Formula & Symmetry & System & expt. & Theory & Result \\
\hline
rutile SnO₂ & P4₂/mnm, #136 & - & C33 449.6 GPa (cassiterite (rutile structure), 298 K), C44 103.1 GPa (cassiterite (rutile structure), 298 K), C66 207 GPa (single crystal, ultrasonic pulse superposition) & AM05 & C33 403 GPa; C44 90.0 GPa; C66 189 GPa \\
rhombohedral Bi₂Se₃ & R-3m, #166 & - & volume 28.38 Å³/atom (diffraction) & optB88-vdW & volume 29.6 Å³/atom \\
perovskite BaZrS₃ & Pnma, #62 & geometry optimized at the r²SCAN+rVV10 level & band gap 1.73 eV (perovskite, direct, UV-Vis and photoluminescence) & r²SCAN with its own U and V & calculated Eg 2.10 eV \\
half-Heusler ZrNiSn & F-43m, #216 & - & - & r²SCAN+D3 & incompressibility 136 GPa \\
C14 ZrAl₂ & - & - & a = 5.282, c = 8.748 Å (Zn2Mg type) & optB88-vdW & lattice parameter a 5.287 Å; c 8.765 Å \\
half-Heusler MnPtSn & - & - & saturation moment per atom 1.17 μB (C1b) & rVV10 & net magnetic moment μ 1.20 μB/atom \\
phenacite-type Li₂MoO₄ & - & - & - & r²SCAN+D3 & longitudinal sound velocity 4.81 km s⁻¹; S-wave velocity VS 2.38 km s⁻¹; θD 333 K \\
tetragonal CsAuI₃ perovskite & I4/mmm, #139 & - & - & r²SCAN-L & formation energy from the elements -0.81 eV per atom \\